Simulation summary

hafnium silicate in P-421m, (100)-oriented surface, 9.0 Å thick
functional: revTPSS
IP: 7.4 eV

AlIn2ScO6 in R3, V_In⁰ (site 2 of 2), calculated in a cell of 40 atoms
functional: DFT (r2SCAN)
net μ_spin per cell: 3 Bohr magnetons
highest spin moment of any atom: 0.479 Bohr magnetons

HZO in Pc, (010)-oriented surface, 5.0 Å thick
functional: HSE06@PBE
IP: 8.4 eV

ZnCdMg2O4 in P3m1, (11-20)-oriented surface, 6.7 Å thick
functional: DFT-PBE
E_vac − E_CBM: 4.0 eV

1T-tin disulfide, two-dimensional structure, 1L
functional: PBE+D3(BJ)
mean NN distance: 2.586 angstrom
vertical height h between the lowest and highest atoms: 2.971 angstrom
a: 3.666 angstrom

MoW in P4/mmm, (110)-oriented surface, 4.5 Å thick
functional: WC
work function Φ: 4.4 eV

Al8Te4SeS3, two-dimensional structure
functional: DFT (LDA)
remark: doubtful
E_vac − E_CBM: 3.8 eV

beta-silicon nitride, (0001)-oriented surface, 4.4 Å thick
functional: PBE+D3
remark: doubtful: it includes the strain energy of another functional's geometry
surface energy γ: 3.0 J/m²
measured: Si3N4 (phase not stated): mean surface energy 1.8 J/m² (clean powder surface)

cubic platinum dibismuthide
functional: DFT (r2SCAN)
cell volume per atom: 26 Å³ per atom
measured: volume 25.08 Å³/atom (diffraction)

cobalt(II) telluride in P63/mmc
functional: DFT-PBEsol
a: 3.851 angstrom
c-axis lattice parameter: 5.203 angstrom
measured: a = 3.88, c = 5.37 Å (B8)

TiNiSi4 in R-3m, (11-20) surface, 3.6 Å film
functional: DFT-PBE
remark: doubtful: it includes the strain energy of another functional's geometry
surface energy γ: 1.4 J/m²

BiSbS3 in Cm
functional: DFT (LDA)
calculated VBM–CBM gap: 0.7 eV

CaF2 in I4/mmm, neutral Cu interstitial, under +1% of biaxial strain in the (001) plane, 24-atom cell
functional: DFT-PBE
net μ_spin per cell: 1 Bohr magnetons
highest spin moment of any atom: 0.256 Bohr magnetons

Sb2SeTe2, V_Sb⁰ in a sheet, calculated in a cell of 35 atoms
functional: HSEsol
remark: doubtful
net μ_spin per cell: 3 Bohr magnetons

Ni2LaGe2 in I4/mmm, V_La⁰, calculated in a cell of 25 atoms
functional: DFT-PBEsol
mean outward relaxation of the nearest neighbours around the defect: -0.002 angstrom
largest displacement of a host atom: 0.035 angstrom

VSiC2 in P3m1, C_i⁰, relative to the pure elements, supercell of 32 atoms
functional: DFT-PBEsol
formation enthalpy: 1.5 eV

SnGeN2 in Ima2, (010)-oriented surface, 7.8 Å thick
functional: MACE-MPA-0 (machine-learned potential)
surface energy γ: 0.7 J/m²

InAlCu2F8 in Immm
functional: DFT (r2SCAN)
highest spin moment of any atom: 0.048 Bohr magnetons

Ti6Ni16Ge7 in Fm-3m
functional: DFT (r2SCAN)
average DOS within approximately ±0.4 eV of the Fermi level: 0.644 states/eV per atom

Ti2FeS4 in C2/m
functional: PET-OMat-S (machine-learned potential)
cell volume per atom: 15 Å³ per atom

SnGe3Si8 in P1
functional: GFN1-xTB (tight binding)
cell volume per atom: 23 Å³ per atom

L12 yttrium trialuminide, Pb_Al, site fraction 1/24
functional: DFT-PBEsol
energy of substitution: 0.7 eV

cubic perovskite strontium titanate, Ba_Sr, site fraction 1/8
functional: DFT (r2SCAN)
remark: doubtful: the cell's symmetry or starting geometry may have kept it from a lower structure
⟨d⟩ from the doped site to its 12 NNs: 2.809 angstrom

Hf4CN3 in I4/mmm
functional: MACE-MPA-0 (machine-learned potential)
bulk elastic modulus: 299 GPa

In4P3Sb in I-42m
functional: MACE-MPA-0 (machine-learned potential)
ΔHf: -0.2 eV atom⁻¹

2H-tungsten disulfide in P63/mmc, two-dimensional structure, 5L
functional: DFT-PBEsol
E_vac − E_CBM: 4.1 eV
measured: WS2 (R3m): electron affinity 3.62 eV (film, 1 layer, inverse photoemission with UPS)

YInGe2O7 in C2
functional: DFT-PBEsol
remark: doubtful: it includes the strain energy of another functional's geometry
ΔHf: -2.2 eV atom⁻¹

Pt2SSe3 in P3m1, Cl substituting for S, 1 in 4
functional: PET-MAD-S 1.6 (machine-learned potential)
remark: doubtful: it includes the strain energy of another functional's geometry
energy of substitution: 0.1 eV

AlNi2Ti in Fm-3m, V_Ti⁰, relative to the pure elements, supercell of 32 atoms
functional: DFT-PBEsol
formation enthalpy: 2.9 eV

1T-iridium ditelluride
functional: DFT (LDA)
average DOS within approximately ±0.4 eV of the Fermi level: 0.529 states/eV per atom

SnCu2Ag in Pmn21
functional: DFT-PBEsol
average DOS within approximately ±0.4 eV of the Fermi level: 0.265 states/eV per atom

LuIn3 in Pm-3m, (111) surface, 10.4 Å film
functional: DFT-PBEsol
work function Φ: 4.1 eV